DFT results

formula & space group & theory & remark & result & lab value \\
\hline
Y2Sc3N5 & C2/m & SevenNet-l3i5 (machine-learned potential) & - & shear modulus (VRH average) 119.2 GPa; E$_{VRH}$ 292.1 GPa; isotropic Poisson ratio (VRH) 0.225 & - \\
MoSi$_6$W$_2$ & Fmmm & PET-MAD-S 1.6 (machine-learned potential) & - & shear modulus (VRH average) 174.0 GPa; E$_{VRH}$ 404.2 GPa & - \\
BaCaPd4As4 & I4/mmm & MACE-MPA-0 (machine-learned potential) & - & shear modulus (VRH average) 24.83 GPa; E$_{VRH}$ 63.67 GPa; highest Gamma-point phonon wavenumber of the calculated cell 179.2 1/cm; mixing enthalpy with respect to P4/mmm BaPd$_2$As$_2$ and P4/mmm CaPd$_2$As$_2$ 18.62 meV per atom; isotropic Poisson ratio (VRH) 0.282; polycrystalline longitudinal sound velocity 3.365 km/s & - \\
ordered AlP$_{0.25}$As$_{0.75}$ & Pmm2 & PBE & - & shear modulus (VRH average) 41.63 GPa; E$_{VRH}$ 104.5 GPa; highest Gamma-point phonon wavenumber of the calculated cell 403.3 1/cm; isotropic Poisson ratio (VRH) 0.255; theoretical Vickers hardness (H$_v$, empirical model) 6.286 GPa; polycrystalline longitudinal sound velocity 6.186 km/s & - \\
ordered Ta$_{0.25}$Nb$_{0.75}$ & Fm$\bar{3}$m & PET-OMAD-S (machine-learned potential) & - & shear modulus (VRH average) 20.84 GPa; E$_{VRH}$ 59.81 GPa; highest Gamma-point phonon wavenumber of the calculated cell 206.2 1/cm; enthalpy of mixing ΔH$_{mix}$ with respect to pure Im$\bar{3}$m tantalum and Im$\bar{3}$m niobium 4.155 meV per atom; isotropic Poisson ratio (VRH) 0.435; polycrystalline longitudinal sound velocity 4.087 km/s & - \\
Zr5AuSn3 & P63/mcm & PET-OMat-S (machine-learned potential) & - & shear modulus (VRH average) 58.02 GPa; E$_{VRH}$ 147.5 GPa; single-crystal elastic constant C11 199.6 GPa; single-crystal elastic constant C12 76.62 GPa; single-crystal elastic constant C13 58.69 GPa; single-crystal elastic constant C33 181.3 GPa & - \\
In$_6$SSe$_5$ & Cm & SevenNet-0+D3(BJ) (machine-learned potential) & - & shear modulus (VRH average) 10.55 GPa; E$_{VRH}$ 28.27 GPa; isotropic Poisson ratio (VRH) 0.340 & - \\
L12-ordered AgAu$_3$ & - & EAM (force field) & - & shear modulus (VRH average) 32.22 GPa; E$_{VRH}$ 90.43 GPa; enthalpy of mixing ΔH$_{mix}$ with respect to pure Fm$\bar{3}$m gold and Fm$\bar{3}$m silver -3.975 meV per atom & - \\
scandium niobate & Pc & SevenNet-l3i5 (machine-learned potential) & - & shear modulus (VRH average) 49.48 GPa; E$_{VRH}$ 129.1 GPa; highest Gamma-point phonon wavenumber of the calculated cell 760.0 1/cm & - \\
magnesium titanate & C2/m & rigid-ion Morse (force field) & doubtful: it relaxed to a cell whose proportions differ from the given one's by over 8% & shear modulus (VRH average) 54.88 GPa; E$_{VRH}$ 138.9 GPa; isotropic Poisson ratio (VRH) 0.266; polycrystalline longitudinal sound velocity 7.055 km/s; S-wave velocity of the polycrystalline material 3.986 km/s; Θ$_D$ (elastic) 583.9 K & MgTiO3 (R-3): Debye temperature = 687 K (from elastic constants, from the density and sound velocities measured by Liebermann); MgTiO3 (ilmenite structure, R-3): longitudinal speed of sound = 8.38 km/s (polycrystal), transverse speed of sound = 4.49 km/s (polycrystal) \\
Al$_3$As$_2$GaSb$_2$ & P3m1 & PET-MAD-S 1.6 (machine-learned potential) & - & shear modulus (VRH average) 32.65 GPa; E$_{VRH}$ 82.70 GPa; single-crystal elastic constant C11 104.1 GPa; single-crystal elastic constant C12 40.21 GPa; single-crystal elastic constant C13 28.58 GPa; single-crystal elastic constant C33 128.3 GPa & - \\
MnFe2Co & Imma & MEAM (force field) & - & shear modulus (VRH average) 70.79 GPa; E$_{VRH}$ 188.4 GPa; highest Gamma-point phonon wavenumber of the calculated cell 306.0 1/cm; isotropic Poisson ratio (VRH) 0.331; polycrystalline longitudinal sound velocity 5.894 km/s; S-wave velocity of the polycrystalline material 2.963 km/s & - \\
Al$_3$As$_5$In$_3$Sb & Cm & PET-MAD-S 1.6 (machine-learned potential) & - & shear modulus (VRH average) 30.10 GPa; E$_{VRH}$ 77.13 GPa; isotropic Poisson ratio (VRH) 0.281; theoretical Vickers hardness (H$_v$, empirical model) 4.545 GPa & - \\
Co$_2$IrNi & P3m1 & PET-OMat-S (machine-learned potential) & - & shear modulus (VRH average) 104.0 GPa; E$_{VRH}$ 269.0 GPa; single-crystal elastic constant C11 386.9 GPa; single-crystal elastic constant C12 153.8 GPa; single-crystal elastic constant C13 127.7 GPa; single-crystal elastic constant C33 368.4 GPa & - \\
InGaBAl3P6 & Cm & GFN1-xTB (tight binding) & - & shear modulus (VRH average) 33.19 GPa; E$_{VRH}$ 87.11 GPa; highest Gamma-point phonon wavenumber of the calculated cell 555.7 1/cm & - \\
pyrite-type tin dioxide & - & LDA & - & shear modulus (VRH average) 117.1 GPa; E$_{VRH}$ 297.1 GPa; single-crystal elastic constant C11 361.2 GPa; single-crystal elastic constant C12 140.6 GPa; single-crystal elastic constant C44 121.8 GPa; isotropic Poisson ratio (VRH) 0.269 & SnO2 (P42/mnm): Young's modulus = 263 GPa (298 K), Poisson's ratio = 0.29 (single crystal, Voigt-Reuss-Hill average of ultrasonic elastic constants); SnO2 (rutile, P42/mnm): shear modulus = 101.8 GPa \\